Calculated properties

B2 MgSc (#221) by r2SCAN -> electron-phonon coupling constant λ 0.314, electrons' mean free path at 300 K 5.411 nm
Ti2TaAl5 (#123) by PBEsol (remark: doubtful) -> electron-phonon coupling constant λ 0.259
Ni2ZrSi2 (#139) by PBEsol -> formation energy -0.90 eV/atom
HfAu2Zn (#225) by LDA (remark: doubtful) -> mean Fermi velocity 7.401 10⁵ m/s
fcc lithium metal by r2SCAN -> bulk modulus 13 GPa [experiment: Li (Im-3m): bulk modulus 11.6 GPa (300 K)]
wurtzite ZnO (P63mc), +3.6% biaxial strain in the (0001) plane, other dimensions held by HSE06@PBE -> computed band gap 2.41 eV [experiment: unstrained ZnO (P63mc): band gap 3.2 eV (bulk)]
cubic Laves phase LaPt2 by PBEsol (remark: without LO-TO splitting) -> highest zone-center phonon 208 cm-1
half-Heusler ScPtSb by PET-OMAD-S (machine-learned potential) (remark: without LO-TO splitting) -> highest zone-center phonon 226 cm-1
2H-SiC (P63mc) by Vashishta (force field) -> volume 10.2 Å³/atom [experiment: volume 10.34 Å³/atom (diffraction)]
LiBeAs (#129) by PBEsol -> formation energy -0.49 eV/atom
aluminum nitride by LDA (remark: without LO-TO splitting) -> highest zone-center phonon 732 cm-1 [experiment: AlN (F-43m): highest zone-centre phonon 646 cm⁻¹ (film, infrared spectroscopic ellipsometry)]
niccolite (nickel arsenide), ε_biax = +2% in the (0001) plane by PBEsol -> resistivity times mean free path, ρλ (in the basal plane) 7.660 10⁻¹⁶ Ω m², resistivity times mean free path, ρλ (along c) 8.329 10⁻¹⁶ Ω m², energy relative to the unstrained cell 8.059 meV/atom, mean in-plane stress, positive in tension 4.534 GPa